First-principles data

When Sr4Ba2N3I3 [P-3m1] is calculated with r²SCAN+rVV10, the average volume per atom is 28.1 A^3/atom.
When Mn3SBr7 [P3] is calculated with r²SCAN+U+rVV10, the average volume per atom is 25.6 A^3/atom.
We ran r²SCAN on sodium samarium hafnium sulfide (Na3Sm3HfS8) [R-3m] and found that its average volume per atom is 24.5 A^3/atom.
We ran r²SCAN on titanium niobium molybdenum boride (Ti3Nb2MoB4) [Amm2] and found that its average volume per atom is 11.8 A^3/atom.
When Ba2Ge3 [Imm2] is calculated with r²SCAN, the average volume per atom is 32.1 A^3/atom.
When the Ti-Mo-Ir compound Ti6MoIr5 [Cmmm] is calculated with r²SCAN, the average volume per atom is 14.9 A^3/atom.
We ran r²SCAN on the Hf-Mn-Ru compound Hf2Mn3Ru [P63/mmc] and found that its average volume per atom is 15.6 A^3/atom.
We ran r²SCAN on cesium rubidium gallium fluoride (CsRb2Ga3F12) [R-3m] and found that its average volume per atom is 16.2 A^3/atom.
We ran r²SCAN on the Ta-Co-Ir compound TaCo2Ir [P4/mmm] and found that its average volume per atom is 13.0 A^3/atom.
We ran r²SCAN on Hf2P2O12Se [Cc] and found that its average volume per atom is 15.6 A^3/atom.
When the Zr-Nb-Mn compound Zr2NbMn9 [R-3m] is calculated with r²SCAN, the average volume per atom is 15.6 A^3/atom.
When lithium barium hafnium sulfide (Li2BaHfS4) [I-42m] is calculated with r²SCAN, the average volume per atom is 24.1 A^3/atom.
We ran r²SCAN on the Hf-Nb-Fe compound Hf5NbFe4 [P4/mmm] and found that its average volume per atom is 16.4 A^3/atom.
When RhGeO4 [I41md] is calculated with r²SCAN, the average volume per atom is 9.9 A^3/atom.
When BaRh3In2 [P6/mmm] is calculated with r²SCAN, the average volume per atom is 21.0 A^3/atom.
When LiCd4F10 [C2/m] is calculated with r²SCAN, the average volume per atom is 12.4 A^3/atom.
When SrAuAl2 [Cmcm] is calculated with r²SCAN, the average volume per atom is 22.6 A^3/atom.
When the Ti-Ir-Au-Al compound Ti2IrAuAl2 [P-6m2] is calculated with r²SCAN, the average volume per atom is 15.6 A^3/atom.
We ran r²SCAN+rVV10 on the Cs-Na-Bi compound CsNa2Bi [Pmmn] and found that its average volume per atom is 39.8 A^3/atom.
We ran r²SCAN on the La-Rh-Cu compound La2Rh3Cu [R-3m] and found that its average volume per atom is 18.4 A^3/atom.
When Ba2HoNbO6 [Fm-3m] is calculated with r²SCAN, the average volume per atom is 15.0 A^3/atom.
We ran r²SCAN on the Ba-In-Sn compound Ba6In2Sn [Immm] and found that its average volume per atom is 47.1 A^3/atom.
We ran r²SCAN+U on Ba2NiF6 [P-3m1] and found that its average volume per atom is 14.3 A^3/atom.
We ran r²SCAN+rVV10 on C6H14ClGdN10O7 [P-1] and found that its average volume per atom is 9.8 A^3/atom. Measurements on it find a volume of 10.39 Å³/atom (291 K, diffraction).
We ran r²SCAN+rVV10 on C6H2O2N2Cl2 [P-1] and found that its average volume per atom is 12.9 A^3/atom. Experiment gives C6H2O2N2Cl2 (P-1) a volume of 13.42 Å³/atom (173 K, diffraction).
We ran r²SCAN+rVV10 on Ag3TeSe [R-3m] and found that its average volume per atom is 27.2 A^3/atom.
When lithium silver bromide (Li2AgBr3) [Imm2] is calculated with r²SCAN+rVV10, the average volume per atom is 25.9 A^3/atom.
When strontium magnesium vanadium oxide (SrMg2V2O8) [I41cd] is calculated with r²SCAN, the average volume per atom is 12.2 A^3/atom.
When the Y-Cr-Mn compound YCr2Mn10 [Cmcm] is calculated with r²SCAN, the average volume per atom is 16.1 A^3/atom.
We ran r²SCAN+rVV10 on Ca3BiN [P63/mmc] and found that its average volume per atom is 24.5 A^3/atom. Measurements on Ca3BiN (Pm-3m) find a volume of 23.36 Å³/atom (diffraction).
We ran r²SCAN on Mg5Ga2As6 [Pbam] and found that its average volume per atom is 20.5 A^3/atom.
When the Hf-Co-Pt compound Hf2Co3Pt3 [Pmmm] is calculated with r²SCAN, the average volume per atom is 14.5 A^3/atom.